DFT results

Pb7Bi4Se13 (space group C2/m), +1% uniaxial strain along [100], other dimensions held
functional: r²SCAN+rVV10
mean electron mass: 0.16 m_e

Ga₄Se₃Te (space group P3m1)
functional: PET-OMat-S+D3(BJ) (machine-learned potential)
bulk modulus: 30 GPa

AlAs₂Ga (space group Pmn2₁)
functional: r²SCAN
remark: doubtful: the result may have an error that comes from the set-up or the analysis
mean electron mass: 0.15 m_e

AlGaIn₂O₆ (space group P-6m2), (0001) plane strained biaxially by -2.25%
functional: PBE+D3
mean electron mass: 0.25 m_e

GaIn₃Se₂Te₂ (space group F222)
functional: PBEsol
volume: 27 Å³/atom

Mg₂O₆SiSn (space group R3)
functional: LDA
remark: doubtful: it includes the strain energy of another functional's geometry
energy of formation: -2.7 eV/atom

CoMoRuTa (space group Pmmm)
functional: PBE
energy of formation: 0.0 eV/atom

Ga₂InP₃ (space group R3), under 4.5 GPa pressure
functional: GW (G0W0 from PBE)
calculated band gap: 1.8 eV

NNbSiV (space group R3m), under 3 GPa pressure
functional: r²SCAN
change in volume: -1.541 %

Pt₂Si₃ (space group P6₃/mmc), (0001) plane strained biaxially by +1.6%
functional: RPBE
volume: 17 Å³/atom

AsBi₃Zr₅ (space group P6₃/mcm)
functional: LAK
density of states within about 0.4 eV of the Fermi level: 0.591 states/eV per atom

CuIn (space group Pm-3m)
functional: PBE+D3(BJ)
density of states within about 0.2 eV of the Fermi level: 0.413 states/eV per atom

rock-salt FNa (space group Fm-3m), (001) plane strained biaxially by +2%
functional: PBE
volume: 14 Å³/atom
experiment: unstrained FNa (Fm-3m): volume = 12.49 Å³/atom (341 K, diffraction)

MgScS2I (space group I-4m2)
functional: GW (G0W0 from PBE)
calculated smallest direct gap: 3.979 eV

O₂Si (space group P2₁2₁2₁)
functional: PBEsol
lowest optical phonon at the zone centre (negative if imaginary): 27.47 cm⁻¹
mean electronic relative permittivity: 2.255
long-wavelength refractive index (mean over directions): 1.502
experiment: O2Si (amorphous): electronic permittivity = 2.098 (extrapolated from visible refractive index, refractive index dispersion); O2Si (amorphous, fused quartz): refractive index = 1.46 (visible)

Cs2ZrI6 (space group Fm-3m), +1.6% biaxial strain in the (001) plane, other dimensions held
functional: PBEsol
mean distance to the nearest neighbour: 3.130 Å
shortest distance from I to its first shell of neighbours: 2.846 Å
longest distance from I to its first shell of neighbours: 2.854 Å

CrSe₄W (space group P-6m2)
functional: revPBE
calculated band gap: 0.4 eV

NiPd₃Pt₄Si₈ (space group Pm), (001) plane strained biaxially by +2%
functional: r²SCAN
lattice constant a: 6.115 Å
lattice constant b: 3.589 Å
lattice constant c: 10.90 Å
density: 9.604 g/cm³
mean distance to the nearest neighbour: 2.410 Å
shortest distance from Ni to its first shell of neighbours: 2.353 Å

double perovskite O₆Sr₂WZn (space group P2₁/c), (001) plane strained biaxially by +0.75%
functional: PBE
lattice constant a: 5.719 Å
lattice constant b: 5.720 Å
lattice constant c: 9.779 Å
density: 6.654 g/cm³
mean distance to the nearest neighbour: 2.076 Å
shortest distance from W to its first shell of neighbours: 1.935 Å
experiment: O6Sr2WZn (P21/c): a = 5.63, b = 5.606 Å (powder X-ray diffraction, on the paper's own axes)

GeSi (space group Pmm2), (001) plane strained biaxially by +1.5%
functional: LDA
remark: without LO-TO splitting
top optical phonon: 467 cm-1
experiment: Si0.5Ge0.5 (diamond-type random alloy, Fd-3m): highest zone-centre phonon = 490 cm⁻¹ (film, 300 K, Raman scattering)

NW (space group P6₃mc)
functional: PBE
volume: 12 Å³/atom
experiment: NW (P-6m2): volume = 10.23 Å³/atom (diffraction)

Co₃PtSi₄ (space group R3)
functional: MACE-MPA-0 (machine-learned potential)
bulk modulus: 229 GPa

Pt3Fe (space group Pm-3m), on the lattice of Ni3Fe
functional: r²SCAN
density of states within about 0.2 eV of the Fermi level: 0.813 states/eV per atom
mean Fermi velocity: 4.708 10⁵ m/s
spin polarisation near the Fermi level: -34.55 %
largest spin moment on one atom: 3.012 μB
experiment: unstrained Pt3Fe (Cu3Au type, Pm-3m): ordered moment = 3.3 μB (for Fe, 0 K, saturation moment)

FeNi₂O₃ (space group P-3m1)
functional: SevenNet-l3i5 (machine-learned potential)
remark: not the ground state
shear modulus (Hill average): 67.37 GPa
Young's modulus (Hill average): 181.8 GPa
elastic constant C11: 323.3 GPa
elastic constant C12: 159.8 GPa
elastic constant C13: 141.9 GPa
elastic constant C33: 284.5 GPa

fluorite O₂Ti (space group Fm-3m)
functional: PBEsol
volume: 9 Å³/atom
experiment: O2Ti (P42/mnm): volume = 10.39 Å³/atom (diffraction)

CCrSiTi (space group R3m), under uniaxial strain of -4.5% in the [0001] direction, other dimensions fixed
functional: r²SCAN
calculated band gap: 0.0 eV

CaI₂ (space group Pnnm)
functional: PBEsol
volume: 40 Å³/atom

NbPtS₄ (space group P2/m), under 1 GPa pressure
functional: r²SCAN+rVV10
density of states within about 0.2 eV of the Fermi level: 0.599 states/eV per atom

SnCdSe2 (space group P4mm)
functional: LDA (VWN)
density of states within about 0.2 eV of the Fermi level: 0.232 states/eV per atom
mean Fermi velocity: 4.442 10⁵ m/s

Cd₂STe (space group P3m1), (0001) plane strained biaxially by +3%
functional: PBEsol
remark: doubtful: the gap is so narrow that the bands may be crossed or inverted
calculated band gap: 0.1 eV

WC-type NNb, (0001) plane strained biaxially by +0.75%
functional: SevenNet-0 (machine-learned potential)
remark: without LO-TO splitting
top optical phonon: 570 cm-1

Al₂CNTi₄ (space group P-3m1), (10-10) plane strained biaxially by -3.6%
functional: revPBE
density of states within about 0.2 eV of the Fermi level: 0.428 states/eV per atom